Calculated properties

## ordered Sc0.75Al0.25N [Cmmm, No. 65]
PET-OMat-S (machine-learned potential) results
compression modulus: 206 GPa

## CaF2 [Fm-3m, No. 225]
PBEsol+D3(BJ) results
compression modulus: 96 GPa
measured: bulk modulus = 86 GPa (from measured single-crystal elastic constants)

## Co2PtPdNi4 [Pmmm, No. 47]
MACE-MPA-0 (machine-learned potential) results
compression modulus: 203 GPa

## Hf2GeSiO8 [Cmm2, No. 35]
MACE-MPA-0 (machine-learned potential) results
compression modulus: 208 GPa

## Ta3Al5 [Pmmm]
GGA-PBEsol results
compression modulus: 150 GPa

## Pb3HfZr2O9 [P3m1, No. 156]
GGA-PBEsol results
compression modulus: 136 GPa

## CdZnSSe [Pmm2]
DFT-LDA results
compression modulus: 70 GPa

## wurtzite AlSb
revPBE results
compression modulus: 48 GPa
measured: AlSb (zincblende, F-43m): bulk modulus = 58 GPa

## Mo2CrN3 [Cmc21]
PET-OMat-S (machine-learned potential) results
compression modulus: 291 GPa

## NaScPBr [R3m, No. 160]
GGA-PBE results
compression modulus: 35 GPa

## ZnSe
SevenNet-l3i5 (machine-learned potential) results
compression modulus: 58 GPa
measured: bulk modulus = 62.4 GPa

## PdNiGeSi [Pm, No. 6]
GGA-PBEsol results
compression modulus: 162 GPa

## ordered Cs0.5Rb0.5I4 [Pc, No. 7]
PET-MAD-S 1.6 (machine-learned potential) results
compression modulus: 7 GPa

## Se [P3221, No. 154], at p = 4.5 GPa
GGA-PBEsol results
compression modulus: 63 GPa
measured: Se (phase not stated) at ambient pressure: bulk modulus = 9.1 GPa (298 K, isothermal)

## InGaPSb [P3m1, No. 156]
PET-OMAD-S (machine-learned potential) results
compression modulus: 55 GPa

## t-Te
r2SCAN+rVV10 results
compression modulus: 24 GPa
measured: bulk modulus = 19.4 GPa (trigonal chain structure, high-pressure x-ray diffraction)